Computed values

Within r2SCAN, trigonal InGaAs2 [P3m1] (+1.6% biaxial strain in the (0001) plane) (remark: without LO-TO splitting) is found to have a highest optical phonon frequency at Γ of 256 cm^-1.
Within PBEsol, trigonal Al3P2As [P3m1] (remark: without LO-TO splitting) is found to have a highest optical phonon frequency at Γ of 434 cm^-1.
Within MACE-MPA-0 (machine-learned potential), tetragonal Pb2ZrHfO6 [P4mm] (remark: without LO-TO splitting) is found to have a highest optical phonon frequency at Γ of 736 cm^-1.
Within MACE-MPA-0 (machine-learned potential), Li2SbNbO6 [R-3] (remark: without LO-TO splitting) is found to have a highest optical phonon frequency at Γ of 802 cm^-1.
rhombohedral PbAl2ZrO6 [R32] was studied in r2SCAN (remark: without LO-TO splitting), where its highest optical phonon frequency at Γ equals 770 cm^-1.
Cu2SeTe [P-6m2] (-1.6% uniaxial strain along [0001]) was studied in PBEsol (remark: without LO-TO splitting), where its highest optical phonon frequency at Γ equals 203 cm^-1.
Within LDA, rhombohedral InGaSe2 [R3m] (-2.4% biaxial strain in the (0001) plane) (remark: without LO-TO splitting) is found to have a highest optical phonon frequency at Γ of 281 cm^-1.
Within MACE-MPA-0 (machine-learned potential), orthorhombic NbV [Cmmm] (-1.2% biaxial strain in the (010) plane) (remark: without LO-TO splitting) is found to have a highest optical phonon frequency at Γ of 201 cm^-1.
trigonal Cd5BeSe6 [P-3m1] was studied in PET-OMAD-S (machine-learned potential) (remark: without LO-TO splitting), where its highest optical phonon frequency at Γ equals 320 cm^-1.
Nb3V3SnGe [Pmm2] was studied in PET-OMat-S (machine-learned potential) (remark: without LO-TO splitting), where its highest optical phonon frequency at Γ equals 249 cm^-1.
Within MEAM (force field), fct FePt (+1.5% biaxial strain in the (001) plane) (remark: without LO-TO splitting) is found to have a highest optical phonon frequency at Γ of 231 cm^-1.
Within PET-MAD-S 1.6+D3(BJ) (machine-learned potential), GaAl4As5 [Imm2] (remark: without LO-TO splitting) is found to have a highest optical phonon frequency at Γ of 377 cm^-1.
rhombohedral CsLiClI [R3m] was studied in PBE (remark: without LO-TO splitting), where its highest optical phonon frequency at Γ equals 217 cm^-1.
Within SCAN, cubic AlN [Fm-3m] (remark: without LO-TO splitting) is found to have a highest optical phonon frequency at Γ of 471 cm^-1. Experimentally, AlN (F-43m) has a highest zone-centre phonon of 646 cm⁻¹ (film, infrared spectroscopic ellipsometry).
Within MACE-MPA-0+D3(BJ) (machine-learned potential), orthorhombic CsNbO3 [Amm2] (remark: without LO-TO splitting) is found to have a highest optical phonon frequency at Γ of 826 cm^-1.
hexagonal BN [P-6m2] (+1% biaxial strain in the (0001) plane) was studied in GFN1-xTB (tight binding) (remark: without LO-TO splitting), where its highest optical phonon frequency at Γ equals 1196 cm^-1. As measured, unstrained BN (hexagonal, AA' stacking, P63/mmc) has a highest zone-centre phonon of 1367 cm⁻¹ (infrared spectroscopy).
Within PET-OMat-S (machine-learned potential), orthorhombic GeSi3O8 [Immm] (+3% biaxial strain in the (010) plane, other dimensions held) (remark: without LO-TO splitting) is found to have a highest optical phonon frequency at Γ of 812 cm^-1.
Within LDA, rhombohedral Ba2PCl [R-3m] (remark: without LO-TO splitting) is found to have a highest optical phonon frequency at Γ of 224 cm^-1.
Within r2SCAN, AlB2-type ZrB2 [P6/mmm] (+3.6% uniaxial strain along [11-20]) (remark: without LO-TO splitting) is found to have a highest optical phonon frequency at Γ of 766 cm^-1.
TaMo [Cmmm] was studied in r2SCAN (remark: without LO-TO splitting), where its highest optical phonon frequency at Γ equals 217 cm^-1.
cubic InS [Fm-3m] was studied in PET-OMat-S (machine-learned potential) (remark: without LO-TO splitting), where its highest optical phonon frequency at Γ equals 113 cm^-1. As measured, InS (Pnnm) has a highest zone-centre phonon of 317.6 cm⁻¹ (single crystal, 300 K, Raman scattering).
Within PET-OMat-S (machine-learned potential), trigonal RhNi2Fe3 [P3m1] (remark: without LO-TO splitting) is found to have a highest optical phonon frequency at Γ of 266 cm^-1.
Within r2SCAN, NiSi [Pmmn] (remark: without LO-TO splitting) is found to have a highest optical phonon frequency at Γ of 421 cm^-1. When NiSi (Pnma) is measured, the highest zone-centre phonon is 398 cm⁻¹ (film, Raman scattering at room temperature).
Within MACE-MPA-0 (machine-learned potential), 2H delafossite CuGaO2 (remark: without LO-TO splitting) is found to have a highest optical phonon frequency at Γ of 663 cm^-1. Experimentally, CuGaO2 (rhombohedral delafossite, R-3m) has a highest zone-centre phonon of 729 cm⁻¹ (Raman spectroscopy).
A sheet of GeSe (+0.5% biaxial strain in its plane) was studied in PBEsol (remark: without LO-TO splitting), where its highest optical phonon frequency at Γ equals 239 cm^-1.
rhombohedral Zr4HfO10 [R-3m] was studied in SevenNet-l3i5 (machine-learned potential) (remark: without LO-TO splitting), where its highest optical phonon frequency at Γ equals 608 cm^-1.
cubic WS3 [Pm-3m] (-1.2% biaxial strain in the (111) plane) was studied in PBEsol (remark: without LO-TO splitting), where its highest optical phonon frequency at Γ equals 400 cm^-1.
wurtzite MgS (+1.6% biaxial strain in the (0001) plane) was studied in PBEsol (remark: without LO-TO splitting), where its highest optical phonon frequency at Γ equals 331 cm^-1. Experiment gives unstrained MgS (Fm-3m) a highest zone-centre phonon of 240 cm⁻¹ (infrared spectroscopy).
Within MACE-MPA-0 (machine-learned potential), rhombohedral In4AlAs5 [R3m] (remark: without LO-TO splitting) is found to have a highest optical phonon frequency at Γ of 328 cm^-1.
cubic Cs4SeS4 [P-43m] was studied in PBEsol+D3(BJ) (remark: without LO-TO splitting), where its highest optical phonon frequency at Γ equals 288 cm^-1.
monoclinic HfNb3Si3Ge [Pm] was studied in MACE-MPA-0 (machine-learned potential) (remark: without LO-TO splitting), where its highest optical phonon frequency at Γ equals 398 cm^-1.
PtPdRu2Si4 [Pm] was studied in MACE-MPA-0 (machine-learned potential) (remark: without LO-TO splitting), where its highest optical phonon frequency at Γ equals 375 cm^-1.